We ran r2SCAN on the Nb-Pt-Cu compound NbPtCu (P$\bar{6}$m2) and found that its cell volume per atom is 14.8 Å³/atom.
When GaAl$_6$Sb$_3$As$_4$ (C2/m) is calculated with SOGGA, the cell volume per atom is 20.0 Å³/atom.
We ran PET-OMat-S (machine-learned potential) on TaMoVCrC2 (P4mm) (+2% uniaxial strain along [110]) and found that its cell volume per atom is 11.7 Å³/atom.
We ran MACE-MPA-0 (machine-learned potential) on CdMg3ZnS2Te3 (Cm) (-2.4% biaxial strain in the (001) plane) and found that its cell volume per atom is 28.7 Å³/atom.
We ran BEEF-vdW on ScInSb$_2$Te$_6$ (R3m) and found that its cell volume per atom is 33.9 Å³/atom.
Measurements on ZrMo2O8 (C2/c) find a volume of 13.00 Å³/atom (diffraction). We ran PET-MAD-S 1.6 (machine-learned potential) on ZrMo2O8 (C2/c) and found that its cell volume per atom is 13.0 Å³/atom.
We ran r2SCAN+SOC on K$_2$ThPbSeS$_3$ (Pm) and found that its cell volume per atom is 29.5 Å³/atom.
We ran PBEsol on Ta2Nb2Co4SiGe3 (I-42m) and found that its cell volume per atom is 14.8 Å³/atom.